Simulation summary

compound	space group	case	method	remark	result	experimental value
monoclinic C2Cl3N	P2_1/c	under 1.5 GPa	r2SCAN+D3(BJ)	-	hole effective mass (harmonic mean over directions) 2.879 m₀	-
rhombohedral MgInGaSiO6	R3	-	AM05	-	hole effective mass (harmonic mean over directions) 1.766 m₀	-
rhombohedral Be2Mg3Se2Te3	R3m	(0001) in-plane biaxial strain of +2%, no out-of-plane cell relaxation	r2SCAN+rVV10	-	hole effective mass (harmonic mean over directions) 0.501 m₀; E_strain 6.691 meV/atom; average in-plane stress (tensile positive) 2.009 GPa	-
tetragonal AgIn4AlSe8	P-42m	-	MS2	-	hole effective mass (harmonic mean over directions) 1.073 m₀	-
orthorhombic ZnP2	Pna2_1	under 5 GPa	HSE06 hybrid DFT	doubtful	hole effective mass (harmonic mean over directions) 0.393 m₀	ZnP2 (P21/c) at ambient pressure: hole mass 4.27 m_e (along a, exciton reflectivity and transmission spectra)
rhombohedral Ca4N2HBr	R-3m	-	LAK	doubtful	hole effective mass (harmonic mean over directions) 3.988 m₀	-
monoclinic C18H8O4	P2_1/c	-	r2SCAN+D3(BJ)	-	hole effective mass (harmonic mean over directions) 5.506 m₀	-
trigonal HgZn3S4	P3m1	ε_biax = +2% in the (0001) plane	GLLB-SC	-	hole effective mass (harmonic mean over directions) 0.498 m₀	-
orthorhombic PbH3BrClF	Pnma	under 1 GPa	r2SCAN+D3(BJ)	-	hole effective mass (harmonic mean over directions) 2.369 m₀	-
monoclinic C6H8Br2N2Ni	P2/c	constrained to the C6H8Cl2N2Ni lattice	r2SCAN+rVV10	doubtful	hole effective mass (harmonic mean over directions) 2.489 m₀	-
Li2ThBi2	P-3m1	at 3 GPa	r2SCAN meta-GGA	-	hole effective mass (harmonic mean over directions) 0.285 m₀	-
AlSbSiS	P3m1	-	mBEEF	-	hole effective mass (harmonic mean over directions) 0.243 m₀	-
tetragonal SrLaScO4	I4mm	-	r2SCAN meta-GGA	doubtful: two programs disagree under PBEsol	hole effective mass (harmonic mean over directions) 1.842 m₀	-
cubic BaZrO3	Pm-3m	-1% biaxial strain in the (110) plane	DFT (PBEsol)	-	hole effective mass (harmonic mean over directions) 1.272 m₀; E_strain 2.990 meV/atom; average in-plane stress (tensile positive) -3.333 GPa	-
tetragonal LiYO2	P4/nmm	-	TPSS	doubtful	hole effective mass (harmonic mean over directions) 1.795 m₀	-
In2Al2STe3	P3m1	-	rev-vdW-DF2	-	hole effective mass (harmonic mean over directions) 0.174 m₀	-
orthorhombic Li3PSe4	Pmn2_1	ε_biax = -2.4% in the (010) plane	HSE06 hybrid DFT	doubtful	hole effective mass (harmonic mean over directions) 1.283 m₀	-
orthorhombic Si2CN4	Aea2	ε_biax = -1.5% in the (010) plane	WC	-	hole effective mass (harmonic mean over directions) 2.101 m₀	-
orthorhombic Sr2Al2O5	Immm	-	r2SCAN meta-GGA	doubtful	hole effective mass (harmonic mean over directions) 1.754 m₀	-
tetragonal CaAg2SnSe4	I-42m	-	EV93	-	hole effective mass (harmonic mean over directions) 0.504 m₀	-
orthorhombic Bi2PbO5	Cmc2_1	-	DFT-LDA	doubtful	hole effective mass (harmonic mean over directions) 2.184 m₀	-
Sr3Ga3Si2SbO14	P321	-	WC	doubtful	hole effective mass (harmonic mean over directions) 4.558 m₀	-
Rb2H4AsPO8	C2	-	r2SCAN meta-GGA	doubtful	hole effective mass (harmonic mean over directions) 6.088 m₀	-
CsCrSO6	P312	-	DFT (PBEsol)	doubtful: the gap is so narrow that the bands may be inverted	hole effective mass (harmonic mean over directions) 1.605 m₀	-
trigonal Ti2Sn3S2Se8	P3m1	-	r2SCAN+D3(BJ)	doubtful: the gap is so narrow that the bands may be inverted	hole effective mass (harmonic mean over directions) 0.173 m₀	-
BiOF	R-3m	+4.5% shear strain between [1-100] and [0001]	r2SCAN+D4	doubtful	hole effective mass (harmonic mean over directions) 1.899 m₀	-
tetragonal Mg2SiTe4	I-42m	-	WC	doubtful	hole effective mass (harmonic mean over directions) 0.776 m₀	-
Cu2HgZrS2Te2	C2	-	DFT (PBEsol)	doubtful: the gap is so narrow that the bands may be inverted	hole effective mass (harmonic mean over directions) 0.529 m₀	-
orthorhombic Mg2Zn5O7	Imm2	Imm2 ordering, 29% unlike pairs	SOGGA	-	hole effective mass (harmonic mean over directions) 0.626 m₀	-
PdGeTe3	C2/m	-	r2SCAN+rVV10	doubtful: the gap is so narrow that the bands may be inverted	hole effective mass (harmonic mean over directions) 0.622 m₀	-
orthorhombic Au2CdGeS4	Pmn2_1	ε_biax = +0.8% in the (100) plane	r2SCAN meta-GGA	doubtful	hole effective mass (harmonic mean over directions) 0.747 m₀	-
triclinic In5AlAs2P4	P1	ε_biax = -0.5% in the (010) plane	DFT (PBEsol)	-	hole effective mass (harmonic mean over directions) 0.169 m₀; E_strain 0.541 meV/atom; average in-plane stress (tensile positive) -0.551 GPa	-